First-principles data

DFT (r2SCAN) predicts that CoK2O3 [Cmcm, no. 63] has a formation energy from the elements of -1.47 eV per atom. r2SCAN+rVV10 gives In4As2Se3 [C2] a formation energy from the elements of -0.50 eV per atom. r2SCANh gives Y2O4 [P21/c, no. 14] a formation energy from the elements of -3.19 eV per atom. DFT (r2SCAN) predicts that SnAl2Mn [P-1, no. 2] has a formation energy from the elements of -0.15 eV per atom. DFT (r2SCAN) predicts that BeBPSO8 [P2] has a formation energy from the elements of -2.18 eV per atom. DFT (r2SCAN) gives SnZnAu3Fe3Mo [Immm, no. 71] a formation energy from the elements of -0.02 eV per atom. DFT (r2SCAN) gives IrGe [Pnma, no. 62] a formation energy from the elements of -0.34 eV per atom. Experiment gives IrGe (Pnma) a formation enthalpy of -66.21 kJ/mol (direct synthesis calorimetry). DFT (r2SCAN) gives In3CuSi2 [P-1, no. 2] a formation energy from the elements of 0.03 eV per atom. DFT (r2SCAN) gives Mn5Nb4Ge3 [C2/m, no. 12] a formation energy from the elements of -0.27 eV per atom. DFT (r2SCAN) gives Pd6LaSi3 [P63mc, no. 186] a formation energy from the elements of -0.60 eV per atom. DFT (r2SCAN) gives Y3FeNi [C2/m] a formation energy from the elements of -0.05 eV per atom. r2SCAN+rVV10 predicts that Sr2Li3NaS4 [P4/nmm, no. 129] has a formation energy from the elements of -1.85 eV per atom.